Computed values

When a (110) film of Pd3In2Sb (about 12 Å thick (on the ordered crystal's own axes), with Tl for the outermost In) is calculated with DFT (PBEsol), the theoretical E_g is 0.00 eV.
Measurements on PbSbO2I (alloy, I4/mmm) find a band gap of 2.48 eV (UV/Vis diffuse reflectance). When PbSbO2I (#63) is calculated with DFT (PBEsol), the theoretical E_g is 1.60 eV.
When the (110) surface of Ir8Pd (I4/mmm) (11.5 Å film) is calculated with DFT (LDA), the theoretical E_g is 0.00 eV.
We ran DFT (PBEsol) on WCr3Mn2B8 (#5) and found that its theoretical E_g is 0.00 eV.
When Ca2AsH(1 0 0) surface (#129) (8.7 Å thick film) is calculated with HSE03, the theoretical E_g is 1.80 eV.
Measurements on bulk CdI2 (phase not stated) find a band gap of 3.1 eV (bulk). When an isolated sheet of CdI2 (cadmium(II) iodide) (#164) (4-layer stack) is calculated with rVV10, the theoretical E_g is 2.05 eV.
When a (110)-oriented film of RaTe (radium telluride) (~13 Å thick, outermost Ra replaced by Ba) is calculated with HSE03, the theoretical E_g is 1.79 eV.
When BiCaKI6(11-20) surface (#149) (7.9 Å thick film) is calculated with HSE12s, the theoretical E_g is 3.08 eV.
We ran DFT (LDA) on the (001) surface of YNiAu (P21/c) (13.7 Å film) and found that its theoretical E_g is 0.00 eV.
When SrSbS2I(1 1 0) surface (#11) (16.8 Å thick film) is calculated with DFT (r2SCAN) (remark: doubtful: the cells may differ in a second way, such as a distortion that only some of them made, so their differences needn't come from the stated change), the theoretical E_g is 2.16 eV.
When ordered HgSe0.25S0.75 (#8) is calculated with hybrid DFT (HSE06), the theoretical E_g is 0.32 eV.
We ran hybrid DFT (HSE06) on a (001) film of La2Rh2Zn (about 12 Å thick (on the ordered crystal's own axes), with Co for the outermost Rh) and found that its theoretical E_g is 0.00 eV.
When BiAgBaS3(1 0 0) surface (#11) (8.2 Å thick film) is calculated with GW (G₀W₀@r2SCAN), the theoretical E_g is 1.55 eV.
When the (11-20) surface of Sr2CuGa (R3m) (6.5 Å film) is calculated with hybrid DFT (HSE06), the theoretical E_g is 0.00 eV.
We ran AM05 on tetragonal cesium pertechnetate(0 0 1) surface (13.9 Å thick film) and found that its theoretical E_g is 3.85 eV.
When a (110)-oriented film of In2ZnPd8 (about 12 Å thick, orientation given in the ordered crystal's axes, with mercury in place of the outermost indium) is calculated with DFT (PBEsol), the theoretical E_g is 0.00 eV.
When a (110)-oriented film of GaNi2Zr (~8 Å thick, outermost Ga replaced by Al) is calculated with hybrid DFT (HSE06), the theoretical E_g is 0.00 eV.
Experimentally, Sn2S3 (Pnma) has a band gap of 1.1 eV. When Sn2S3 (C2/m) is calculated with r2SCAN+rVV10, the theoretical E_g is 0.00 eV.
When ordered Mg0.5Cd0.5O(0 1 0) surface (#59) (4.5 Å thick film) is calculated with DFT (PBEsol), the theoretical E_g is 1.37 eV.
When NaAgPbSe2 (P2/c) is calculated with hybrid DFT (HSE06), the theoretical E_g is 1.53 eV.
We ran DFT (r2SCAN) on the (10-10) surface of Mg6ZnIn2 (P-62m) (7.0 Å film) and found that its theoretical E_g is 0.00 eV.
We ran PBEsol+DMFT on ilmenite-type nickel titanium oxide(11-20) surface (7.5 Å thick film) (remark: not the ground state) and found that its theoretical E_g is 2.82 eV.
We ran hybrid DFT (HSE06) on the (101) surface of CaCu4Zn2 (I4/mmm) (3.9 Å film) and found that its theoretical E_g is 0.00 eV.
When Al4Co3(10-11) surface (#166) (6.8 Å thick film) is calculated with r2SCAN+rVV10, the theoretical E_g is 0.00 eV.
We ran HSE12s on the (100) surface of La3Cu2Zn7 (C2/m) (13.2 Å film) and found that its theoretical E_g is 0.00 eV.
We ran HSE12 on SnZrS4(1 0 0) surface (#4) (18.7 Å thick film) and found that its theoretical E_g is 1.63 eV.
When NiCoRu (#107) is calculated with hybrid DFT (HSE06), the theoretical E_g is 0.00 eV.
When the (110) surface of W4Mo3 (C2/m) (4.3 Å film) is calculated with hybrid DFT (HSE06), the theoretical E_g is 0.00 eV.
We ran MS-B86bl on Ni2Ta2GeSi(0 1 0) surface (#26) (21.2 Å thick film) and found that its theoretical E_g is 0.00 eV.
When a (110)-oriented film of MnSc2Mg2S6 (about 10 Å thick, orientation given in the ordered crystal's axes, with oxygen in place of the outermost sulfur) is calculated with hybrid DFT (HSE06), the theoretical E_g is 2.51 eV.
When the (111) surface of EuPd3 (Pm-3m) (7.1 Å film) is calculated with hybrid DFT (HSE06), the theoretical E_g is 0.00 eV.
When Pt2CoZr(1 0 0) surface (#139) (7.8 Å thick film) is calculated with DFT (LDA), the theoretical E_g is 0.00 eV.